Calculated properties

When Ti3Pd2Al3 (Immm, orthorhombic) is calculated with r2SCAN meta-GGA, the Bader volume averaged over Ti sites is 12.1 Å^3, the Bader volume averaged over Pd sites is 20.5 Å^3 and the Bader volume averaged over Al sites is 15.7 Å^3.

We ran r²SCAN+rVV10 on C5H4ClN2O2Rh (P21/c) and found that its N 2p PDOS per atom integrated over occupied states is 3.4, its occupied N 2p band center relative to the valence band maximum is -7.17 eV, its H 1s PDOS per atom integrated over occupied states is 0.6, its occupied H 1s band center relative to the valence band maximum is -8.49 eV, its Cl 3p PDOS per atom integrated over occupied states is 5.6 and its occupied Cl 3p band center relative to the valence band maximum is -3.40 eV.

When Rb2Nb6VCl18 (R-3) is calculated with r²SCAN+U, the Pugh's ductility index (B/G) is 1.49, the longitudinal speed of sound is 3.85 km/s, the shear wave velocity is 2.29 km/s, the mean sound speed is 2.54 km/s, the Debye temperature (ΘD) is 264 K and the κ_min is 0.58 W m⁻¹ K⁻¹.

We ran r2SCAN meta-GGA on PtAuAl2 (P4mm, tetragonal) and found that its bulk modulus is 148 GPa.

When Ni2Ge(BO3)2 (R-3, rhombohedral) is calculated with r²SCAN+U+rVV10, the absolute value of the nuclear quadrupole coupling constant of germanium is 13.6 MHz, the position of the highest-frequency peak in the germanium NQR spectrum is 2.27 MHz, the EFG Vzz (B) is 2.72 ×10²¹ V/m², the EFG asymmetry (B) is 0.00, the absolute value of the nuclear quadrupole coupling constant of boron is 2.67 MHz and the position of the highest-frequency peak in the boron NQR spectrum is 1.34 MHz.

When C11H11FN2OS (P-1, triclinic) is calculated with r²SCAN+rVV10, the electron band mass is 4.70 m_0.

When Ag6Zn6Sn (Immm, orthorhombic) is calculated with r2SCAN meta-GGA, the Zn–Zn nearest-neighbor distance is 2.56 angstrom, the minimum Ag–Zn interatomic distance is 2.75 angstrom and the minimum Ag–Sn interatomic distance is 3.04 angstrom.

When Sb2Se2S (R-3m, rhombohedral) is calculated with HSE06 hybrid DFT, the computed E_gap is 0.31 eV. When Sb2Se2S (alloy, Pnma) is measured, the band gap is 1.25 eV (nanostructure, optical absorption).

When HfVCr4 (F-43m, cubic) is calculated with r2SCAN meta-GGA, the Hf 5d partial density of states at the Fermi level per eV per Hf atom is 0.25, the V 3d partial density of states at the Fermi level per eV per V atom is 0.57 and the Cr 3d partial density of states at the Fermi level per eV per Cr atom is 0.58.

We ran r2SCAN meta-GGA on CsBiZnF6 (P-31c) and found that its density-of-states mass of conduction electrons is 1.1 m_0, its effective density of states in the conduction band at 300 K is 2.8e+19 per cm³, its energy offset of the second conduction band from the first is 0.18 eV, its mh* is 8.7 m_0, its hole density-of-states effective mass is 20 m_0 and its Nv at 300 K is 2.2e+21 per cm³.

When Sr4Nb3VO12 (Im-3m, cubic) is calculated with r²SCAN+U, the bulk modulus is 170 GPa.

We ran HSE06 hybrid DFT on jeremejevite Al6(BO3)5F3 and found that its computed direct band gap is 8.28 eV and its computed fundamental gap including spin–orbit effects is 8.22 eV.

When Ti9C2N4 (P-3c1, trigonal) is calculated with r2SCAN meta-GGA, the real part ε1 of the complex permittivity for 633 nm light is 2.3 and the Im(ε) at 633 nm is 19.

We ran r²SCAN+U on perovskite FeTiO3 (Pnma) and found that its splitting between the top valence band and the next same-spin band is 0.00 eV.

We ran r2SCAN meta-GGA on Y2Pd3Ag2 (C2/m) and found that its interband ε2 at 0.5 eV is 73, its interband ε2 at 0.75 eV is 45, its interband ε2 at 1 eV is 27, its interband ε2 at 1.25 eV is 22, its interband ε2 at 1.5 eV is 19 and its interband ε2 at 2 eV is 12.

We ran r2SCAN meta-GGA on Fr2NaPbF6 (Fm-3m) and found that its max. atomic-sphere spin moment ms is 0.17 Bohr magnetons.